First-principles data

Calculations on a neutral Te-on-S antisite in Pb2TeS (P4/mmm) (32-atom cell) with DFT-PBEsol yield an average outward displacement of the defect's nearest neighbors of 0.142 Å and a largest displacement of a host atom of 0.156 Å. With DFT-PBEsol, we obtain for iodine at the sulfur position (site 1 of 3) in ordered InSe₀.₂₅S₀.₇₅ (Pm) (1 of 12 replaced) a substitution energy E_sub of 0.7 eV. With GFN1-xTB (tight binding), we obtain for phosphorus at the germanium position (next to 4 Ge) in ordered Si₀.₅Ge₂.₅C (P-42m) (1 of 20 replaced) a mean density of states in a window of roughly ±0.4 eV centred on EF of 0.102 states/eV per atom. With RPBE, we obtain for the (1 0 0) face of NaAlSi (P4/nmm) (slab thickness = 4.1 Å) a calculated E_gap of 0.4 eV. Measurements on bulk NaAlSi (P4/nmm) find a band gap of 0 eV (a metal, no gap). Calculations on barium at the potassium position in K₂MnS₂ (Ibam) (Ba doping level: 25%) with DFT-r2SCAN yield a total spin moment per cell of 9 μB and a maximum site-projected spin moment of 3.961 μB. Calculations on S substituting for N (site 4 of 5) in Sc2In2GaN5 (Cm) (1 in 15) with DFT-r2SCAN yield an a-axis lattice constant of 10.68 Å, a b lattice parameter of 3.213 Å, a c-axis length of 7.985 Å, a mean distance between the dopant and its 6 nearest neighbours of 2.508 Å and a lattice volume change on a per-atom basis of 5.726 %. With PBE+D3, we obtain for the (11-20) face of In₂Ga₂P₃As (R3m) (slab thickness = 10.2 Å) an electron affinity (EA) of 4.1 eV. Calculations on the (0 0 1) face of cobalt metal (Fd-3m) (slab thickness = 4.3 Å) with DFT-PBE yield a WF of 3.9 eV. Measurements on Co (P63/mmc) find a work function of 4.97 eV (photoelectric). Calculations on a (010) thin film of WMo₂ (thickness ≈ 9 Å, indexed as {110} in the underlying cubic cell, Ru substituted for the outermost Mo) with vdW-DF yield a WF of 4.6 eV. With DFT (LDA), we obtain for the (0001) surface of VGe2 (P6222) (6.6 Å film) a WF of 4.5 eV. Calculations on gallium at the magnesium position (site 2 of 2) in Mg₂GeSiO₆ (R3) (1 of 8 replaced) with DFT-PBEsol yield an a-axis lattice constant of 4.878 Å, a c-axis length of 13.79 Å, a mean distance between the dopant and its 6 nearest neighbours of 2.202 Å and a lattice volume change on a per-atom basis of 1.904 %. Calculations on selenium at the bismuth position in zinc-blende gallium bismide (F-43m) (Se doping level: 25%) with DFT-PBE yield an a-axis lattice constant of 6.379 Å, a mean distance between the dopant and its 4 nearest neighbours of 2.689 Å and a lattice volume change on a per-atom basis of -3.408 %. With HSE06@PBE, we obtain for the (11-20) surface of MgZnO2 (P3m1) (8.2 Å film) an IP of 7.2 eV. With DFT-PBEsol, we obtain for the (1 0 0) face of CaCO (I4mm) (slab thickness = 9.0 Å) a surface energy γ of 0.6 J/m2. Calculations on the (101) surface of FeGe2 (I4/mcm) (9.4 Å film) with DFT-PBEsol (remark: not the ground state) yield a calculated E_gap of 0.0 eV. In experiments on bulk FeGe2 (I4/mcm), the band gap is 0 eV (metallic, no gap). Calculations on a sheet of LiOH (P4/nmm) (4 layers) with PBEsol+D3(BJ) yield a cleavage energy of 0.6 J/m2. Calculations on the (1 0 0) face of In₃PAsSb (Imm2) (slab thickness = 6.5 Å) with DFT-PBEsol (remark: doubtful: the gap is so narrow that the bands may be crossed or inverted) yield a calculated minimum vertical band gap of 0.622 eV. With DFT-r2SCAN, we obtain for Mg4Sn3SiN8 (P3m1) a mixing energy relative to MgSiN₂ and MgSnN₂ in the P3m1 structure of -5.606 meV per atom. With DFT-PBE, we obtain for the (0 1 0) face of ordered PtGe₀.₅Si₀.₅ (P2₁/m) (slab thickness = 5.5 Å) a surface energy γ of 1.2 J/m2. With DFT-PBEsol, we obtain for bismuth at the germanium position (site 1 of 2) in ordered Ge₀.₇₅Si₀.₂₅O₂ (C2/m) (1 of 9 replaced) a substitution energy E_sub of 4.7 eV. With DFT-r2SCAN, we obtain for Si₃Ge₂Sn (P3m1) (remark: doubtful) an effective mass of electrons of 0.15 m0. With DFT-r2SCAN, we obtain for the (10-10) surface of TiNb3Ru6Al2 (P-3m1) (11.3 Å film) a WF of 3.9 eV. Calculations on Cs₂TiCl₄Br₂ (Imm2) with DFT-PBEsol yield an a-axis lattice constant of 7.314 Å, a b lattice parameter of 10.42 Å, a c-axis length of 7.279 Å, a crystallographic density Dx of 3.685 g/cm^3, an avg. NN distance rNN of 2.667 Å and a smallest interatomic separation of 2.327 Å. Calculations on the (1 1 1) face of MgIn₃ (Pm-3m) (slab thickness = 8.0 Å) with DFT-PBE yield a WF of 3.8 eV. With DFT-PBEsol, we obtain for the (11-20) face of PtCuSn₂ (P-3m1) (slab thickness = 8.2 Å) a mean density of states in a window of roughly ±0.2 eV centred on EF of 0.541 states/eV per atom. Calculations on Pb₂ZrSnO₆ (P4mm) with DFT-PBE (remark: doubtful: it includes the strain energy of another functional's geometry) yield a formation energy of -1.9 eV/atom. Calculations on a two-dimensional (2D) nanosheet of boron nitride (Fmm2) (1 ML) with rSCAN yield an IP of 6.1 eV. With MACE-MPA-0 (machine-learned potential), we obtain for a neutral vacancy on the sulfur sublattice in LiCrSSe (R3m) (28-atom simulation cell, with respect to the elemental phases) an E_f of 2.7 eV. With HSE06@PBE, we obtain for LaYNb₂O₈ (C2) a calculated largest energy gap near the Fermi level of 5.542 eV and a calculated HOMO-LUMO gap of 5.542 eV. Calculations on KY₂CuS₄ (Cmcm) with DFT-PBEsol yield a volume of 22 Å^3/atom. In the lab, KY2CuS4 (Cmcm) shows a volume of 22.50 Å³/atom (diffraction). With PBE+D3, we obtain for ordered In₀.₅Ga₀.₅P (Pmc2₁) a volume of 23 Å^3/atom. With DFT-r2SCAN, we obtain for the (1 0 0) face of CaMnSn (P4/nmm) (slab thickness = 11.1 Å) (remark: not the ground state) a calculated E_gap of 0.0 eV.